C$_{6}$Hf$_{5}$Nb (space group C2/m, No. 12) by MACE-MPA-0 (machine-learned potential) => G$_{VRH}$ 202.5 GPa, E$_{Hill}$ 493.6 GPa, Poisson's ratio (Voigt–Reuss–Hill average) 0.219, isotropic aggregate V$_{P}$ 6.892 km s⁻¹, S-wave velocity of the polycrystalline material 4.134 km s⁻¹, elastic-constant Debye temperature T$_{D}$ 589.0 K
Sc2OsCo2Ga10 (space group P4/mbm) by GGA-PBE => largest atomic spin magnetic moment 0.000 μB
Br$_{2}$Cl$_{3}$F$_{3}$ (space group Cm, No. 8), ε$_{biax}$ = +2.25% in the (001) plane, all other strains zero by PBE+D3(BJ) => average nearest-neighbor distance 2.090 Å, shortest Br nearest-neighbour distance 1.854 Å, longest Br bond length in the first coordination shell 2.576 Å
Ge$_{2}$HfO$_{8}$Si (space group P3, No. 143), ε$_{biax}$ = +2.4% in the (0001) plane, all other strains zero by HSE06@PBE => computed E$_{g}$ 5.20 eV
Al$_{2}$GaInO$_{6}$ (space group R3, No. 146), (0001) plane strained biaxially by -1.6% by GGA-PBE => V/N 9.9 Å^3/atom
Ag$_{3}$NbSe$_{4}$ (space group P$\bar{4}$3m, No. 215) by GGA-PBE => hole effective mass m$_{h}$* harmonically averaged over directions 0.667 m_e, G$_{VRH}$ 10.75 GPa, E$_{Hill}$ 27.55 GPa, C$_{11}$ 44.50 GPa, C$_{12}$ 9.36 GPa
Cd$_{5}$S$_{4}$Se (space group R3m, No. 160) by PBE+D3 => hole effective mass m$_{h}$* harmonically averaged over directions 0.304 m_e
Al$_{5}$BN$_{6}$ (space group R3, No. 146) by r²SCAN+rVV10 => V/N 9.5 Å^3/atom
GeSi (space group Pmna, No. 53) by MS2 => lowest optical phonon frequency at Γ (imaginary shown as negative) 77.59 cm^-1
HfO$_{4}$Zr (space group P$\bar{4}$m2, No. 115), under uniaxial strain of +3% in the [001] direction by GW (G₀W₀@LDA) => computed E$_{g}$ 6.14 eV
AlN, (10$\bar{1}$0) plane strained biaxially by +1% by MACE-MPA-0 (machine-learned potential) => V/N 10.8 Å^3/atom [experiment: unstrained AlN (P63mc): volume = 10.43 Å³/atom (diffraction)]
AlCo$_{2}$Ni$_{2}$Si$_{7}$ (space group Fmm2, No. 42) by DFT-LDA => DOS within ~0.4 eV of E$_{F}$ 0.270 states/eV per atom
Se$_{2}$Sn$_{5}$Te$_{3}$ (space group R$\bar{3}$m, No. 166), under uniaxial strain of +2.4% in the [0001] direction by r²SCAN => V/N 30.4 Å^3/atom
Cu$_{3}$PS$_{4}$ (space group Pmn2$_{1}$, No. 31) by PBE+D3 (remark: doubtful: it includes the strain energy of another functional's geometry) => heat of formation -0.36 eV/atom
O$_{6}$Pb$_{2}$SnZr (space group P4/mmm, No. 123) by GGA-PBE => bulk modulus K 153 GPa
cubic BaO$_{3}$Zr (space group Pm$\bar{3}$m, No. 221), ε$_{biax}$ = -2.25% in the (001) plane, all other strains zero by HSE06@PBE => computed E$_{g}$ 5.01 eV [experiment: unstrained BaO3Zr (Pm-3m): band gap = 4.93 eV (powder, diffuse reflectance)]
MoNiPt (space group Imm2, No. 44) by r²SCAN (remark: doubtful: it includes the strain energy of another functional's geometry) => heat of formation -0.24 eV/atom
Hf$_{3}$N$_{8}$Pb$_{3}$ (space group Imm2, No. 44) by HSE => computed lowest direct bandgap 0.635 eV
AgBiF4 (space group Cmmm) by GGA-PBE => electron effective mass m* 0.79 m_e
ScTaO4 (space group C2/c), on the lattice of YTaO4 by GGA-PBEsol => average nearest-neighbor distance 1.979 Å, ⟨d⟩ from the Sc site to its 8 NNs 2.348 Å
HfO$_{6}$Pb$_{2}$Zr (space group Pmm2, No. 25) by GGA-PBE => electron effective mass m* 0.33 m_e
WMoN2 (space group Pmm2), -1% uniaxial strain along [100] by r²SCAN => lattice parameter a 2.831 Å, b-axis lattice constant 2.881 Å, unit cell dimension c 4.973 Å, mass density 12.60 g/cm³, average nearest-neighbor distance 2.169 Å, shortest N nearest-neighbour distance 2.155 Å
NbTiRu2O8 (space group P2/m) by PET-MAD-S 1.6 (machine-learned potential) => bulk modulus K 218 GPa
Mn2PtCo (space group C2/m), at 7.5 GPa by AM05 => DOS within ~0.2 eV of E$_{F}$ 1.433 states/eV per atom, Fermi velocity averaged over the Fermi surface 2.682 10⁵ m/s
HfAg5Sn2 (space group Pmm2) by GGA-PBEsol => heat of formation -0.04 eV/atom
AlO$_{3}$Sc (space group R32, No. 155), under uniaxial strain of -2.4% in the [0001] direction by GGA-PBE => hole effective mass m$_{h}$* harmonically averaged over directions 1.128 m_e, E$_{strain}$ 4.925 meV/atom, uniaxial stress (+ tensile, − compressive) -6.147 GPa
AsCCsY$_{2}$ (space group P4mm, No. 99), (001) plane strained biaxially by -1% by PET-MAD-S 1.6 (machine-learned potential) => E$_{strain}$ 2.254 meV/atom, mean in-plane normal stress in the tension-positive convention -1.048 GPa
CoNiSi$_{4}$ (space group R$\bar{3}$m, No. 166), at p = 16 GPa by SevenNet-l3i5 (machine-learned potential) => V/N 12.1 Å^3/atom
B2 AuMg (space group Pm-3m) by revPBE+D3(BJ) => computed E$_{g}$ 0.00 eV
F$_{8}$PbSnSr$_{2}$ (space group P4mm, No. 99) by GLLB-SC => electron effective mass m* 0.66 m_e
Fe$_{2}$ScTa (space group Fm$\bar{3}$m, No. 225) by r²SCAN => V/N 14.2 Å^3/atom
Na$_{2}$O$_{2}$Pt (space group Immm, No. 71), +1.5% strain along the [001] axis, no transverse cell relaxation by GGA-PBE => computed E$_{g}$ 1.36 eV